With hybrid DFT (HSE06), we obtain for tetragonal O48 Sc1 Sr16 Ta8 Y7 (I4/m) a theoretical band gap with spin-orbit coupling of 5.29 eV.

With r2SCAN+rVV10, we obtain for rhombohedral Be1 P2 Rb4 (R-3m) a theoretical band gap of 1.29 eV.

Calculations on orthorhombic Co1 O5 Ti2 (Cmc2<sub>1</sub>) with r2SCAN+U yield a theoretical band gap of 2.29 eV.

Calculations on monoclinic Hg1 Mg2 Se3 (Cc) with hybrid DFT (HSE06) yield a theoretical least direct gap of 2.15 eV.

With DFT (r2SCAN), we obtain for hexagonal B1 Mn6 Si2 (P-62m) a formation energy of -0.30 eV/atom.

Calculations on Bi on Cd's site in Cd2ZnTe3 (Cc) with r2SCAN+rVV10, against HSE06's band edges yield a defect's donor level, below the conduction-band bottom of 0.39 eV and a defect's deepest level, from the nearer band edge of 0.39 eV.

With r2SCAN+rVV10, we obtain for orthorhombic Cs2 P2 Sn1 (Ibam) (remark: another defect is cheaper) an energy of the cheapest swap of two unlike atoms of 4.09 eV.

Calculations on tetragonal Mg1 O6 Ta2 (P4<sub>2</sub>/mnm) with derived from HSE06, and from the study of self-trapping (r2SCAN, with the carrier's self-interaction removed), with any spin-orbit correction yield a theoretical band gap, with any spin-orbit shift, less the depth of the self-trapped electron's level of 2.95 eV.

Calculations on monoclinic Au1 Ba1 O2 (C2/m) with DFT (r2SCAN) yield a formation energy of -1.63 eV/atom.

Calculations on tetragonal Nb<sub>5</sub>Ge<sub>3</sub> with DFT (r2SCAN) yield a shear modulus of 113 GPa and a Young's modulus of 285 GPa.

Experimentally, Cd1 Hg1 O2 (C2/m) has a volume of 15.04 Å³/atom (diffraction). Calculations on monoclinic Cd1 Hg1 O2 (C2/m) with DFT (r2SCAN) yield a volume of 16.2 Å³/atom.

Calculations on triclinic Ba1 O10 V4 (P-1) with r2SCAN+U (remark: the magnetic order is undecided) yield a largest atomic moment of 0.67 μB, a magnetisation of 0.12 T and a lead of parallel spins over the best other order of 0.0 meV per magnetic atom.

With DFT (r2SCAN), we obtain for Ca2MnIrO6 (P21/c) a density of 6.44 g/cm³, an energy above competing phases of 32 meV/atom, a cohesive energy of 5.39 eV/atom and a states at Fermi level of 0.09 per eV per atom.

Calculations on monoclinic Cu1 Pd6 Pt3 (P2<sub>1</sub>/m) with DFT (r2SCAN) yield a shear modulus of 57 GPa and a Young's modulus of 156 GPa.

With hybrid DFT (HSE06), we obtain for orthorhombic Li1 O8 Ta3 (Cmmm) a formation energy of -2.85 eV/atom.

With DFT (r2SCAN), we obtain for triclinic Ir1 N40 Si29 (P1) (remark: the magnetic order is undecided) a largest atomic moment of 0.33 μB, a magnetisation of 0.02 T and a lead of parallel spins over the best other order of 0.0 meV per magnetic atom.

Calculations on a copper dopant on an indium site (CuIn) in triclinic In4 O12 Sn3 (P-1) with r2SCAN, against HSE06's band edges yield a defect's donor level, below the conduction-band bottom of 1.67 eV, a defect's acceptor level, above the valence-band top of 1.92 eV and a defect's deepest level, from the nearer band edge of 1.09 eV.

Calculations on tetragonal Nb8 Rh1 (I4/mmm) with DFT (r2SCAN) yield a volume of 17.4 Å³/atom.

With DFT (r2SCAN), we obtain for monoclinic Gd2 O7 Si2 (P2<sub>1</sub>/c) a bulk modulus of 113 GPa.

With DFT (r2SCAN), we obtain for the cubic Al2 N1 Ta3 (211) surface (P4<sub>1</sub>32) a surface energy of 2.43 J/m2.

With DFT (r2SCAN), we obtain for tetragonal Ag1 As1 In2 Te2 (I-4m2) an energy of the cheapest swap of two unlike atoms of 0.64 eV.

With r2SCAN+rVV10, we obtain for the cubic Ag1 Bi1 Cl6 K2 (210) surface (Fm-3m) (remark: perhaps lowered by a distortion) a surface energy of 0.20 J/m2.

Calculations on the triclinic Se3 Si1 Tl2 (010) surface (P-1) with DFT (r2SCAN) yield a surface energy of 0.09 J/m2.

With hybrid DFT (HSE06), we obtain for monoclinic Bi1 Cl1 Hg1 O2 (P2<sub>1</sub>/m) a theoretical least direct gap of 3.27 eV.

Calculations on triclinic Mn7 Mo8 O48 Sn1 Sr16 (P-1) with r2SCAN+U yield a bulk modulus of 137 GPa.

Calculations on Ta in dilute solid solution in trigonal C1 Hf6 (P-31m) with DFT (r2SCAN) yield a heat of solution of Ta of 0.33 eV, a heat of solution of Ta at saturation of 0.33 eV and a change of volume by one atom of Ta of -4.7 Å³.

With DFT (r2SCAN), we obtain for orthorhombic N3 Sc2 Zr1 (Immm) a shear modulus of 176 GPa and a Young's modulus of 421 GPa.

Calculations on a chromium dopant on a hafnium site (CrHf) in triclinic Hf3 O8 Ti1 (P-1) with the study of a defect in HSE06 (with r2SCAN's lattice and size correction) yield a defect's donor level by HSE06, below the conduction-band bottom of 3.52 eV, a defect's acceptor level by HSE06, above the valence-band top of 1.69 eV and a defect's deepest level by HSE06, from the nearer band edge of 1.69 eV.

Calculations on the monoclinic Ba2 Bi2 O5 (100) surface (P2<sub>1</sub>/c) with HSE06, as a correction to r2SCAN+rVV10 yield an ionisation energy by HSE06 of 5.32 eV and an electron affinity by HSE06 of 2.43 eV.

Calculations on CaNb2O4 (Pbcm) with hybrid DFT (HSE06) yield a theoretical least direct gap of 2.35 eV.

With r2SCAN+U, we obtain for the orthorhombic Li1 Ni1 O4 Sb1 (101) surface (Imma) an adsorption energy of H on an anion of -0.66 eV.

With r2SCAN, against HSE06's band edges, we obtain for interstitial H in RuSe2 (Pnnm) a defect's donor level, below the conduction-band bottom of 0.28 eV, a defect's deepest level, from the nearer band edge of 0.28 eV, a defect's acceptor level, above the valence-band top of 1.09 eV and a formation energy of interstitial H⁺ at the valence-band top of 1.10 eV.